DFT results

* Cu2TlSe2 (space group I4/mmm), -1.2% biaxial strain in the (100) plane: PET-MAD-S 1.6 (machine-learned potential) volume 21 Å^3/atom
* SnAsSe3, free-standing 2D crystal: DFT (PBEsol) ionisation energy 5.1 eV
* Mg4V2O7 (space group Cmce): r2SCAN meta-GGA maximum local spin moment 1.760 μB
* ordered CdS0.8Se0.2 (space group Cm): PET-OMAD-S (machine-learned potential) VRH shear modulus G 15.90 GPa, aggregate Young's modulus Y (VRH) 43.76 GPa, Poisson's ratio from the Hill-averaged bulk and shear moduli 0.376, isotropic aggregate VP 3.985 km s⁻¹, aggregate shear-wave velocity VS 1.777 km s⁻¹, θD^el 203.2 K
* rock-salt BaSe (space group Fm-3m): MS2 computed band gap Eg 2.3 eV [observed: band gap = 3.58 eV]
* FeCoPtNi (space group Pmmm): DFT (PBEsol) volume 12 Å^3/atom
* Al4MgZnO8 (space group F-43m), under biaxial strain of -1% in the (111) plane: DFT (PBE) (remark: doubtful) direction-averaged hole mass mh (harmonic mean) 1.072 m_0
* SbGaSe2Te, free-standing 2D crystal, in-plane εxx = εyy = +0.5%: MACE-MPA-0 (machine-learned potential) strain energy 0.332 meV per atom, mean in-plane stress (σxx + σyy)/2 (negative in compression) 0.381 N/m
* NbTiS4 (space group P-6m2): r2SCAN+D3(BJ) computed band gap Eg 0.0 eV
* ZnGeN2 (space group P-6m2), at 1.5 GPa: vdW-DF-cx DOS near EF (about ±0.2 eV) 0.379 states/eV per atom
* Mn2PdZn (space group P4/mmm), +1% biaxial strain in the (001) plane, other dimensions held: DFT (PBE) net magnetic moment μ 0.0 μB/atom
* Mg4As2O9 (space group P-3c1), under biaxial strain of -2.4% in the (0001) plane: PET-OMAD-S (machine-learned potential) strain energy 13.74 meV per atom, mean in-plane normal stress in the tension-positive convention -9.353 GPa
* ZrSnSe4 (space group P-4m2), fixed ZrSnS4 cell: LAK DOS near EF (about ±0.2 eV) 0.102 states/eV per atom
* ScVBr6 (space group P-31m): HSE06 hybrid DFT computed band gap Eg 0.0 eV
* 1T-SnSe2 (space group P-3m1): PBE0 computed band gap Eg 1.6 eV [observed: band gap = 1.31 eV (indirect absorption edge at 5-300 K)]
* CdCl2, sheet: DFT (PBE) mean 2D Young's modulus 24.11 N/m